DFT results

Within GGA-PBEsol, Zn4InGaO7 [P63/mmc] is found to have a cell volume per atom of 12 A^3/atom.
CS2 [Cmce] (1.5 GPa) was studied in rev-vdW-DF2, where its cell volume per atom equals 22 A^3/atom.
Within r²SCAN, NaIF2 [P63/mmc] is found to have a cell volume per atom of 21 A^3/atom.
Within HSE, orthorhombic PtSi [Pnma] is found to have a cell volume per atom of 15 A^3/atom. As measured, it has a volume of 14.95 Å³/atom (diffraction).